At the HSEsol+SOC level, Al1 La1 Zn1 in Imm2, no. 44 shows a theoretical electronic band gap of 0.00 eV.

At the LDA level, MnGaAlO4 in Cmcm (remark: not the ground state) shows a largest local spin magnetic moment μ$_{spin}$ of 4.452 μB.

At the r²SCAN level, Zr2Ti2VN5 in R-3m shows a lattice parameter a of 3.083 Å and a unit cell dimension c of 37.66 Å.

According to rev-vdW-DF2, copper metastannate in Pmma, no. 51 has a total magnetic moment per atom of 0.20 μB per atom.

According to GGA-PBEsol, tantalum incorporated on the zinc sublattice ($\mathrm{Ta_{Zn}}$) in stannite copper zinc tin sulphide (1 of 4 replaced) has a theoretical ε(lowest unoccupied) − ε(highest occupied) of 0.000 eV.

At the GGA-PBEsol level, NbNiSn in F-43m shows a minimum optical phonon frequency ω$_{min}$ at the Γ point (imaginary modes negative) of 194.2 1/cm.

At the LDA level, KAg3ZrSe2S2 in Cmm2 shows a heat of formation of -0.78 eV atom⁻¹.

According to r2SCAN+D3(BJ), bromine incorporated on the selenium sublattice ($\mathrm{Br_{Se}}$) (site 1 of 4) in 6R-tantalum(IV) selenide (1 of 16 replaced) has a substitution energy E$_{sub}$ of -0.16 eV.

According to r²SCAN, cobalt incorporated on the hafnium sublattice ($\mathrm{Co_{Hf}}$) (6-fold site) in Ge2 Hf3 in P4/mbm, no. 127 (8.33% Co-doped) has an electronic density of states near the Fermi level (within about 0.4 eV) of 0.580 states/eV per atom.

According to r²SCAN, the (101) As1 Ba1 Sc1 surface in P4/nmm, no. 129 (7.9 Å thick film) has a work function φ of 2.31 eV.

According to rMS-RPBEl, a (001) film of InSe (about 9 Å thick, with Al for the outermost In) has a theoretical electronic band gap of 0.00 eV.

At the optB88-vdW level, CrF5 in Pbcm (remark: doubtful: it includes the strain energy of another functional's geometry) shows a heat of formation of -2.45 eV atom⁻¹. In experiments on it, the formation enthalpy is -1244 kJ/mol, or -2.149 eV per atom (give or take 0.021, at 298 K, from gas-phase and heterogeneous equilibria).

According to HSE06, the (10-10) surface of Sc4RhPd2Au in R-3m (6.7 Å film) has a work function φ of 3.28 eV.

According to r²SCAN, the (11-20) surface of Pb2CdSeTe2 in P3m1 (8.7 Å film) has an E$_{vac}$ − E$_{VBM}$ of 5.04 eV.

According to GGA-PBEsol, the (100) surface of Hg4ZnSe2Te3 in Imm2 (8.9 Å film) has a theoretical electronic band gap of 0.54 eV.

At the r²SCAN level, GaAl3As4 in I-42m shows a lattice parameter a of 5.674 Å and a unit cell dimension c of 11.35 Å.

According to PBEsol+DMFT, a neutral vacancy on the manganese sublattice ($\mathrm{V_{Mn}}$) in Mn2 Ti1 in Fd-3m, no. 227 (24 atoms per supercell) has a highest long-lived on-site d-electron moment in the paramagnetic (PM) phase of 0.844 μB and a largest instantaneous d-shell moment m$_{inst}$ of 2.265 μB.

According to HSE06, the (010) Ge2 Pd1 Y1 surface in P2$_{1}$/m, no. 11 (8.5 Å thick film) has a work function φ of 4.10 eV.

According to GGA-PBEsol, a neutral vacancy on the sulfur sublattice ($\mathrm{V_{S}}$) in P3 S1 Zr4 in R-3m, no. 166 (32 atoms per supercell) has an electronic density of states near the Fermi level (within about 0.4 eV) of 0.479 states/eV per atom.

According to PBEsol+DMFT, gallium incorporated on the zinc sublattice ($\mathrm{Ga_{Zn}}$) in Al4 Fe3 Zn1 in P4/mmm, no. 123 (1 of 4 replaced) has a highest long-lived on-site d-electron moment in the paramagnetic (PM) phase of 1.237 μB and a largest instantaneous d-shell moment m$_{inst}$ of 1.986 μB.

According to SevenNet-0 (machine-learned potential), Pb3 Se2 Te1 in P-3m1, no. 164 has a cell volume per atom of 31.9 A^3/atom.

At the PET-OMat-S (machine-learned potential) level, the (010) surface of In3Ga2As4Sb in Cm (4.2 Å film) shows an E$_{surf}$ of 0.37 J/m2.

At the HSE06 level, a (001) slab of Mg2 Zn1 Zr2 (~10 Å thick, indexed on the ordered crystal's axes, outermost Mg replaced by Hg) shows an electronic density of states near the Fermi level (within about 0.2 eV) of 0.505 states/eV per atom.

At the r²SCAN level, Co17 Ni1 P9 in Cm, no. 8 (remark: doubtful) shows a lattice parameter a of 8.856 Å, a b lattice parameter of 9.840 Å and a unit cell dimension c of 6.651 Å.

At the r²SCAN level, a neutral oxygen interstitial defect ($\mathrm{O_{i}}$) in Cs2 Pt3 Te4 in Fmmm, no. 69 (36 atoms per supercell) shows a maximum atomic displacement in the host lattice of 0.417 Å.

At the r2SCAN+D3(BJ) level, an atomically thin sheet of aluminum chloride oxide in Pca2$_{1}$, no. 29 (1L) shows an electron affinity of 3.39 eV.

At the r²SCAN level, the (11-20) In1 Sb1 Sn1 surface in R3m, no. 160 (8.5 Å thick film) shows a work function φ of 4.42 eV.

At the r2SCAN+SOC level, yttrium incorporated on the strontium sublattice ($\mathrm{Y_{Sr}}$) in Al1 O6 Sr2 Ti1 in Fm-3m, no. 225 (1 of 8 replaced) shows an electronic density of states near the Fermi level (within about 0.4 eV) of 0.379 states/eV per atom.

At the MACE-MPA-0 (machine-learned potential) level, perovskite cadmium metastannate shows a cell volume per atom of 12.5 A^3/atom.

According to GGA-PBEsol, neutral aluminum on the germanium site ($\mathrm{Al_{Ge}}$) (site 2 of 2) in Al1 Fe2 Ge1 in Pm-3m, no. 221 (32 atoms per supercell) has an electronic density of states near the Fermi level (within about 0.4 eV) of 0.919 states/eV per atom, a spin polarisation near the Fermi level of -24.32 %, a total spin magnetic moment of the cell of 3.506 μB and a largest local spin magnetic moment μ$_{spin}$ of 0.295 μB.

According to r²SCAN, ordered Sc$_{2}$PSe$_{0.75}$S$_{0.25}$ in Fmm2, no. 42 has a mean separation ⟨d⟩ between sulfur and its 6 closest neighbors of 2.707 Å.

According to PET-OMAD-S (machine-learned potential), Rh1 Sn1 Zn1 in F-43m, no. 216 has a longitudinal sound speed in the polycrystalline material of 3.962 km s⁻¹, an aggregate shear-wave velocity V$_{S}$ of 1.475 km s⁻¹ and an elastic Debye temperature θ$_{D}$ of 188.7 K.